Calculated properties

compound	space group	case	method	remark	atomic volume [A^3/atom]	measured
SnGe4SiN8	C2/m	-	PBE	-	10.5	-
cubic AlAs	-	-	PBEsol	-	22.9	volume 22.67 Å³/atom (diffraction)
rhombohedral Bi2 Fe1 O6 Ru1	R3, No. 146	(0001)-plane biaxial strain: +2.4%	MACE-MPA-0 (machine-learned potential)	not the ground state	13.4	-
TaNbO5	Pmn21	-0.75% biaxial strain in the (010) plane	PET-MAD-S 1.6+D3(BJ) (machine-learned potential)	-	13.7	-
orthorhombic Au1 In1 O1	Cmme, No. 67	at a pressure of 3 GPa	PBEsol	-	18.4	-
alpha′-Ag$_3$In	Pm$\bar{3}$m, No. 221	+2% strain applied along the [001] axis	PBE	doubtful: the k-mesh, or the interpolation on it, may be too coarse	19.0	unstrained Ag3In (Pm-3m): volume 17.79 Å³/atom (diffraction)
orthorhombic Fe1 Li1 Nb2 O6	Pmm2, No. 25	at a pressure of 8 GPa	PET-OMat-S (machine-learned potential)	-	11.4	-
rhombohedral Bi	R-3m	-	PBE	-	36.8	volume 35.39 Å³/atom (diffraction)
rutile ZnF2	P42/mnm	-	PBE	-	12.3	volume 11.56 Å³/atom (293 K, diffraction)
trigonal Cd2 Hg1 S2 Se1	P3m1, No. 156	-	vdW-DF	-	29.1	-
Li4PdCdGa2	R3m	-	PET-OMAD-S (machine-learned potential)	-	14.8	-
cubic ordered Ge$_{0.125}$Sn$_{0.875}$	P$\bar{4}$3m, No. 215	-1.6% strain applied along the [110] axis	r2SCAN	-	33.4	-
rhombohedral Co6 Ni3 Ti1 V2	R$\bar{3}$m, No. 166	-	PBE	-	11.2	-
rhombohedral Al1 Mg1	R$\bar{3}$m, No. 166	-	PBE	-	19.6	-
BaMnSb2	I4/mmm	+1% biaxial strain in the (001) plane	PET-OMat-S (machine-learned potential)	-	30.9	unstrained BaMnSb2 (I4/mmm): volume 31.22 Å³/atom (diffraction)
orthorhombic ordered W$_{0.5}$Mo$_{0.5}$	Pmmm, No. 47	-	PBEsol	-	15.5	-